Calculated properties

DFT-HSE06 gives ordered Na₃Sb₀.₅P₀.₅ (P-6m2) a calculated bandgap energy of 0.86 eV.
DFT-r2SCAN gives LaHfP2 (R-3m) a calculated bandgap energy of 0.00 eV.
GW (G₀W₀@r2SCAN) predicts that MnSiO3 (C2/c) has a calculated bandgap energy of 4.93 eV.
DFT-r2SCAN gives HoO₄Rb₂Y (P-3m1) (remark: 4f levels left out) a calculated bandgap energy of 4.34 eV.
DFT-HSE06 predicts that Ruddlesden-Popper Ca₄Mn₃O₁₀ has a calculated bandgap energy of 2.59 eV.
DFT-HSE06 gives Cs₂Sb (Pnma) a calculated bandgap energy of 0.88 eV.
DFT-HSE06 predicts that Cl₈K₂Pu₃ (C2/m) has a calculated bandgap energy of 0.33 eV.
DFT-HSE06 gives ordered RhSb₀.₅As₀.₅ (Pmc2₁) a calculated bandgap energy of 0.00 eV.
DFT-HSE06 gives Ca2CdTeO6 (P21/c) a calculated bandgap energy of 3.77 eV. In experiments on Ca2CdTeO6 (P21/c), the band gap is 3.9 eV (powder, diffuse reflectance).
DFT-HSE06 gives Ce₂N₆SmY₃ (C2/m) (remark: 4f levels left out) a calculated bandgap energy of 0.00 eV.
DFT-HSE06 gives B₁₄Ba₄O₃₁Pb₂Zn₄ (P1) a calculated bandgap energy of 4.93 eV.
DFT-HSE06 gives CdNpO₆Ra₂ (Fm-3m) a calculated bandgap energy of 3.68 eV.
DFT-HSE06 gives TlSrCrCl6 (P-31c) a calculated bandgap energy of 3.08 eV.
r2SCAN+rVV10 predicts that Co(BC₄N₄)₂·2H₂O (C2) has a calculated bandgap energy of 1.62 eV.
DFT-r2SCAN predicts that Ca₃Ge₃Ni₂ (Cmcm) has a calculated bandgap energy of 0.00 eV.
DFT-HSE06 gives CdF₉Rb₃Zn₂ (P-3m1) a calculated bandgap energy of 5.88 eV.
DFT-HSE06 gives MgZn2F6 (P42/mnm) a calculated bandgap energy of 6.97 eV.
DFT-HSE06 predicts that NbSSe (P-6m2) has a calculated bandgap energy of 0.00 eV.
DFT-HSE06 predicts that CaCrO3 (C2/c) has a calculated bandgap energy of 1.84 eV.
DFT-HSE06 gives Li3Fe2HP4O14 (P-1) a calculated bandgap energy of 4.35 eV.
DFT-HSE06 gives EuO₇TaY₂ (Cmcm) a calculated bandgap energy of 3.15 eV.
DFT-HSE06 gives O₆PdRhSr (P312) a calculated bandgap energy of 1.05 eV.
DFT-HSE06 predicts that CaSe2O5 (C2/c) has a calculated bandgap energy of 4.93 eV.
DFT-r2SCAN predicts that DyF₆NaRb₂ (Fm-3m) (remark: 4f levels left out) has a calculated bandgap energy of 7.56 eV.
DFT-HSE06 predicts that RbHPo (Amm2) has a calculated bandgap energy of 0.00 eV.
DFT-r2SCAN gives RhPt2Sn4 (C2/m) a calculated bandgap energy of 0.00 eV.
DFT-HSE06 gives Ni₂O₆Rb₂Te (C2/m) a calculated bandgap energy of 4.11 eV.
DFT-r2SCAN gives Fe₂Pd₆Ti (Fmmm) a calculated bandgap energy of 0.00 eV.
DFT-HSE06 predicts that Br₂F₄HgRu (C2/m) has a calculated bandgap energy of 2.33 eV.
DFT-r2SCAN gives BeCrNd₃S₇ (P6₃) (remark: 4f levels left out) a calculated bandgap energy of 1.47 eV.
DFT-HSE06 gives K3Cr2VSe6 (C2/m) a calculated bandgap energy of 1.45 eV.
DFT-HSE06 predicts that ClI₅Rb₂Th (I4mm) has a calculated bandgap energy of 3.71 eV.